With PBEsol, we obtain for RhCu₇ in Fm3̄m a mass density of 9.698 g cm⁻³, an average nearest-neighbor distance of 2.550 Å, a length of lattice vector a of 7.212 Å and an average nearest-neighbor distance at the 12-coordinate Cu site of 2.550 Å.

With r2SCAN, we obtain for Ta₈V₃CrIr₄ in Pm3̄m a mass density of 16.03 g cm⁻³, an average nearest-neighbor distance of 2.728 Å, a length of lattice vector a of 6.306 Å and an average nearest-neighbor distance at the 8-coordinate Ta site of 2.731 Å.

With PBEsol, we obtain for Re₃Al₅ in Cmmm a mass density of 10.06 g cm⁻³, an average nearest-neighbor distance of 2.644 Å, a length of lattice vector a of 7.470 Å, a b lattice parameter of 7.772 Å, a lattice parameter c of 3.943 Å and an average nearest-neighbor distance at the 12-coordinate Re site of 2.735 Å.

With PBEsol, we obtain for Ba₂UCrO₆ in Fm3̄m a mass density of 7.844 g cm⁻³, an average nearest-neighbor distance of 2.185 Å, a length of lattice vector a of 8.240 Å and an average nearest-neighbor distance at the 6-coordinate Cr site of 1.983 Å. Measurements on it find a = 8.297 Å (experimental value quoted from Galasso).

Calculations on Al₄NPAs₂ in P3m1 with r2SCAN yield a mass density of 3.331 g cm⁻³, an average nearest-neighbor distance of 2.215 Å, a length of lattice vector a of 3.763 Å, a lattice parameter c of 12.31 Å and an average first-shell bond length around the Al site of 2.296 Å.

Calculations on CuInSn in F4̄3m (+2% strain applied along the [100] axis) with r2SCAN yield a mass density of 7.651 g cm⁻³, an average nearest-neighbor distance of 2.739 Å, a minimum distance from Cu to its nearest neighbors of 2.738 Å and a d_max from Cu to its first coordination shell of 2.776 Å.

With r2SCAN, we obtain for Pb₂SnTiO₆ in Fm3̄m (biaxial ε∥ = +2.25%, (001) plane) a mass density of 8.470 g cm⁻³, an average nearest-neighbor distance of 2.152 Å, a minimum distance from O to its nearest neighbors of 1.922 Å, a d_max from O to its first coordination shell of 2.092 Å and a relative change in the (001) interplanar spacing of -1.612 %.

With r2SCAN, we obtain for Zr₇Mn₂ in C2/m a mass density of 6.834 g cm⁻³, an average nearest-neighbor distance of 2.724 Å, a length of lattice vector a of 11.07 Å, a b lattice parameter of 3.287 Å, a lattice parameter c of 10.57 Å and a cell angle beta (conventional cell) of 109.0 °.

With r2SCAN, we obtain for RhGa in P2₁3 (biaxial ε∥ = +2%, (001) plane) a mass density of 9.998 g cm⁻³, an average nearest-neighbor distance of 2.510 Å, a minimum distance from Ga to its nearest neighbors of 2.510 Å, a d_max from Ga to its first coordination shell of 3.044 Å and a relative change in the (001) interplanar spacing of -1.862 %.

Calculations on Co₅Cu₃ in Pmm2 with PBEsol yield a mass density of 9.368 g cm⁻³, an average nearest-neighbor distance of 2.429 Å, a length of lattice vector a of 2.444 Å, a b lattice parameter of 8.085 Å, a lattice parameter c of 4.354 Å and an average nearest-neighbor distance at the 12-coordinate Cu site of 2.487 Å.

With r2SCAN, we obtain for lanthanum copper oxysulfide in P4/nmm a mass density of 6.155 g cm⁻³, an average nearest-neighbor distance of 2.382 Å, a length of lattice vector a of 3.980 Å, a lattice parameter c of 8.534 Å and an average nearest-neighbor distance at the 4-coordinate S site of 2.405 Å. Measurements on it find a density of 6.14 g/cm³ (measured density) and a = 3.996, c = 8.517 Å (powder, X-ray diffraction).

With PBEsol, we obtain for Zn₃SnSeTe₃ in R3m a mass density of 6.904 g cm⁻³, an average nearest-neighbor distance of 2.809 Å, a length of lattice vector a of 4.042 Å, a lattice parameter c of 39.60 Å and an average nearest-neighbor distance at the 6-coordinate Zn site of 2.817 Å.

Calculations on cubic monocalcium silicate perovskite (-3% strain applied along the [001] axis) with HSE06 yield a mass density of 4.287 g cm⁻³, an average nearest-neighbor distance of 1.913 Å, a minimum distance from Si to its nearest neighbors of 1.731 Å, a d_max from Si to its first coordination shell of 1.802 Å and an average lateral strain of 0.972 %. When CaSiO3 (cubic perovskite, Pm-3m) is measured, the density is 4.258 g/cm³ (zero-pressure value from Birch-Murnaghan fit to high-pressure data, diamond-anvil X-ray diffraction).

Calculations on Zr₃TiSb₄ in P6̄m2 (ordering with P6̄m2 symmetry, 50% of pairs unlike) with r2SCAN yield a mass density of 6.950 g cm⁻³, an average nearest-neighbor distance of 2.850 Å, a length of lattice vector a of 4.082 Å and a lattice parameter c of 26.78 Å.

With r2SCAN, we obtain for La₅TlSe₄ in I4/m a mass density of 6.739 g cm⁻³, an average nearest-neighbor distance of 3.074 Å, a length of lattice vector a of 9.831 Å, a lattice parameter c of 6.195 Å and an average nearest-neighbor distance at the 6-coordinate Tl site of 3.143 Å.

Calculations on Mn5Pt4Au in P4/mmm (spins alternating (110) planes) with r2SCAN yield a mass density of 13.78 g cm⁻³ and an average nearest-neighbor distance of 2.716 Å.

With PBEsol, we obtain for LaPtNiIn₂ in P4/nmm a mass density of 9.725 g cm⁻³, an average nearest-neighbor distance of 2.733 Å, a length of lattice vector a of 4.519 Å, a lattice parameter c of 10.41 Å and an average nearest-neighbor distance at the 4-coordinate Ni site of 2.513 Å.

With r2SCAN+D3(BJ), we obtain for C₈H₁₀Sb₂ in P2₁/c a mass density of 2.906 g cm⁻³, an average nearest-neighbor distance of 1.235 Å, a length of lattice vector a of 6.910 Å, a b lattice parameter of 5.908 Å, a lattice parameter c of 10.22 Å and a cell angle beta (conventional cell) of 106.7 °.

With PBEsol, we obtain for Ru₃RhCo₆ in P3m1 (remark: doubtful) a mass density of 10.76 g cm⁻³, an average nearest-neighbor distance of 2.475 Å, a length of lattice vector a of 2.592 Å, a lattice parameter c of 20.14 Å and an average nearest-neighbor distance at the 12-coordinate Ru site of 2.567 Å.

Calculations on NbVPt₆ in P4/mmm with PBEsol yield a mass density of 18.16 g cm⁻³, an average nearest-neighbor distance of 2.767 Å, a length of lattice vector a of 3.921 Å, a lattice parameter c of 7.819 Å and an average nearest-neighbor distance at the 12-coordinate V site of 2.768 Å.

Calculations on Ca₅N₂SeS in Cm with HSE06 yield a mass density of 2.928 g cm⁻³, an average nearest-neighbor distance of 2.489 Å, a length of lattice vector a of 13.21 Å, a b lattice parameter of 4.665 Å, a lattice parameter c of 7.606 Å and a cell angle beta (conventional cell) of 124.8 °.

Calculations on YPdAu₄ in F4̄3m with r2SCAN yield a mass density of 14.26 g cm⁻³, an average nearest-neighbor distance of 2.875 Å, a length of lattice vector a of 7.708 Å and a min. NN distance for Au of 2.714 Å.

With r2SCAN, we obtain for Mg₄N₂Se in Cmcm a mass density of 3.481 g cm⁻³, an average nearest-neighbor distance of 2.196 Å, a length of lattice vector a of 3.336 Å, a b lattice parameter of 10.93 Å, a lattice parameter c of 10.69 Å and an average first-shell bond length around the Mg site of 2.197 Å.

Calculations on V₇Ir in Im3̄m with r2SCAN yield a mass density of 8.615 g cm⁻³, an average nearest-neighbor distance of 2.580 Å, a length of lattice vector a of 5.959 Å and an average nearest-neighbor distance at the 8-coordinate Ir site of 2.580 Å.

With HSE06, we obtain for RbCaSbBr₆ in P3̄1c a mass density of 3.322 g cm⁻³, an average nearest-neighbor distance of 2.899 Å, a length of lattice vector a of 7.432 Å and a lattice parameter c of 15.19 Å.

With r2SCAN, we obtain for Ti₂SiCrC₄ in P3m1 a mass density of 3.914 g cm⁻³, an average nearest-neighbor distance of 1.947 Å, a length of lattice vector a of 3.216 Å, a lattice parameter c of 10.60 Å and an average nearest-neighbor distance at the 4-coordinate Cr site of 1.937 Å.

Calculations on LiHf₃O₆ in Cm with r2SCAN yield a mass density of 8.763 g cm⁻³, an average nearest-neighbor distance of 2.008 Å, a length of lattice vector a of 14.96 Å, a b lattice parameter of 3.146 Å, a lattice parameter c of 5.141 Å and a cell angle beta (conventional cell) of 91.33 °.

Calculations on PbIn₂O₄ in Fd3̄m with HSE06 yield a mass density of 7.794 g cm⁻³, an average nearest-neighbor distance of 2.230 Å, a length of lattice vector a of 9.486 Å and an average nearest-neighbor distance at the 4-coordinate Pb site of 2.361 Å.

With PBEsol, we obtain for LaNi₂Ga in P6₃/mmc a mass density of 7.660 g cm⁻³, an average nearest-neighbor distance of 2.524 Å, a length of lattice vector a of 4.160 Å, a lattice parameter c of 9.434 Å and an average nearest-neighbor distance at the 2-coordinate La site of 2.781 Å.

With r2SCAN, we obtain for W₂Ta₂C₃ in C2/m a mass density of 15.48 g cm⁻³, an average nearest-neighbor distance of 2.136 Å, a length of lattice vector a of 10.31 Å, a b lattice parameter of 3.074 Å, a lattice parameter c of 5.265 Å and a cell angle beta (conventional cell) of 100.1 °.

Calculations on MnTa₂Se₄ in C2/m with PBEsol yield a mass density of 9.034 g cm⁻³, an average nearest-neighbor distance of 2.578 Å, a length of lattice vector a of 13.82 Å, a b lattice parameter of 3.462 Å, a lattice parameter c of 6.266 Å and a cell angle beta (conventional cell) of 116.0 °.

Calculations on MnCo₃Ga₄ in P4/mmm with PBEsol yield a mass density of 9.001 g cm⁻³, an average nearest-neighbor distance of 2.470 Å, a length of lattice vector a of 2.788 Å, a lattice parameter c of 12.12 Å and an average nearest-neighbor distance at the 8-coordinate Co site of 2.458 Å.